Calculated properties

Ti4Cu3 (I4/mmm) by SOGGA → V/N 14 Å³/atom
CuMoF6 (P63/mmc) by r2SCAN meta-GGA → V/N 14 Å³/atom
hexagonal Zr2Nb3Fe (P63/mmc) by GGA-PBE → V/N 19 Å³/atom
hexagonal Zr3PtPdNiAl3 (P-62c) by r2SCAN meta-GGA → V/N 17 Å³/atom
CuV3O8 (C2/m), -0.5% biaxial strain in the (010) plane by GGA-PBEsol (remark: doubtful) → V/N 12 Å³/atom
LuNb2Al4 (I4/mmm) by r2SCAN meta-GGA → V/N 18 Å³/atom
tetragonal U2PN2 (I4/mmm) by r2SCAN meta-GGA → V/N 17 Å³/atom
rhombohedral InGa3N4 (R3m) by GGA-PBEsol → V/N 12 Å³/atom
tetragonal UFe2Si2 (I4/mmm), biaxially strained by +1.5% in the (001) plane by DFT-LDA → V/N 14 Å³/atom
trigonal Hf3B2N (P-3m1), uniaxial strain ε = +2.4% along [0001] by r2SCAN meta-GGA → V/N 13 Å³/atom
tetragonal GeTiO3 (P4mm), pressure: 8 GPa by r2SCAN meta-GGA → V/N 11 Å³/atom
tetragonal Re2AlGaSi2 (P4mm) by PET-OMAD-S (machine-learned potential) → V/N 13 Å³/atom
UPt2Al3 (P6/mmm) by HISS (remark: not the ground state; doubtful) → V/N 18 Å³/atom
F (I4/mmm) by r²SCAN+rVV10 (remark: doubtful) → V/N 10 Å³/atom
orthorhombic Sc7Ni2Te2 (Imm2), uniaxial strain ε = +3% along [100] by HSE06 hybrid DFT → V/N 22 Å³/atom
tetragonal SrCuO2, uniaxial strain ε = +0.75% along [001] by rMS-RPBEl → V/N 14 Å³/atom
tetragonal Co3Pt (I4/mmm), uniaxial strain ε = -3% along [001] by MEAM (force field) → V/N 12 Å³/atom
trigonal Zr2TiVS8 (P-3m1), pressure: 1 GPa by DFT-LDA → V/N 18 Å³/atom
VNb3C2N2 (P3m1) by SevenNet-l3i5 (machine-learned potential) → V/N 11 Å³/atom
orthorhombic ZrPdSb (Pnma) by r2SCAN meta-GGA → V/N 20 Å³/atom; vs experimental value: volume = 19.17 Å³/atom (diffraction)
rhombohedral Mg7S2Se2Te3 (R3m) by PET-OMat-S+D3(BJ) (machine-learned potential) → V/N 28 Å³/atom
hexagonal Ti4InPbN2 (P-6m2), biaxially strained by -2.4% in the (0001) plane by MACE-MPA-0 (machine-learned potential) → V/N 14 Å³/atom
Ti2PdNi3Al2 (P3m1), -2% uniaxial strain along [1-100] by r2SCAN meta-GGA → V/N 14 Å³/atom
monoclinic Na2Al2SeS3 (C2) by PBEsol+D3 → V/N 22 Å³/atom